Calculated properties

GGA-PBEsol predicts that CuPt-ordered GaAlAs2 (+2.4% uniaxial strain along [0001]) (remark: without LO-TO splitting) has an ω_max(Γ) of 350 cm⁻¹.
AM05 gives antiperovskite Ca3PbO (Pm-3m) (-1% uniaxial strain along [110]) (remark: without LO-TO splitting) an ω_max(Γ) of 292 cm⁻¹.
GGA-PBE gives cubic CuAgO (F-43m) (remark: without LO-TO splitting) an ω_max(Γ) of 110 cm⁻¹.
PET-MAD-S 1.6 (machine-learned potential) gives WO3 (P4/nmm) (+2% uniaxial strain along [110]) (remark: without LO-TO splitting) an ω_max(Γ) of 984 cm⁻¹.
PET-OMat-S (machine-learned potential) gives rhombohedral GaBN2 (R3m) (at 10 GPa) (remark: without LO-TO splitting) an ω_max(Γ) of 1088 cm⁻¹.
MACE-MPA-0 (machine-learned potential) predicts that tetragonal SrSnO3 (I4/mcm) (remark: without LO-TO splitting) has an ω_max(Γ) of 714 cm⁻¹.
SevenNet-l3i5 (machine-learned potential) predicts that cubic ZrSi (Fm-3m) (remark: without LO-TO splitting) has an ω_max(Γ) of 359 cm⁻¹.
r²SCAN predicts that alpha-Ti (remark: without LO-TO splitting) has an ω_max(Γ) of 171 cm⁻¹.
PET-OMAD-S (machine-learned potential) predicts that fluorite-type CoSi2 (-2.25% biaxial strain in the (111) plane) (remark: without LO-TO splitting) has an ω_max(Γ) of 361 cm⁻¹.
MACE-MPA-0 (machine-learned potential) predicts that hexagonal HfN (P6_3/mmc) (+3.6% uniaxial strain along [0001], other dimensions held) (remark: without LO-TO splitting) has an ω_max(Γ) of 508 cm⁻¹.
DFT-LDA gives trigonal InGaSb2 (P3m1) (remark: without LO-TO splitting) an ω_max(Γ) of 212 cm⁻¹.
GGA-PBEsol gives CuPt-ordered Ga2PAs (+1.5% biaxial strain in the (11-20) plane, other dimensions held) (remark: without LO-TO splitting) an ω_max(Γ) of 336 cm⁻¹.
PET-OMAD-S (machine-learned potential) predicts that zinc-blende GaN (remark: without LO-TO splitting) has an ω_max(Γ) of 530 cm⁻¹. When it is measured, the highest zone-centre phonon is 552 cm⁻¹.
GGA-PBEsol gives AlSb (F-43m) (+2.4% biaxial strain in the (111) plane, other dimensions held) (remark: without LO-TO splitting) an ω_max(Γ) of 300 cm⁻¹. In the lab, unstrained AlSb (F-43m) shows a highest zone-centre phonon of 319 cm⁻¹ (infrared reststrahlen reflectivity).
GGA-PBEsol gives orthorhombic Al4SbAs3 (Pmm2) (remark: without LO-TO splitting) an ω_max(Γ) of 370 cm⁻¹.
PBE+D3 predicts that trigonal Bi3Te2S (P-3m1) (remark: without LO-TO splitting) has an ω_max(Γ) of 205 cm⁻¹.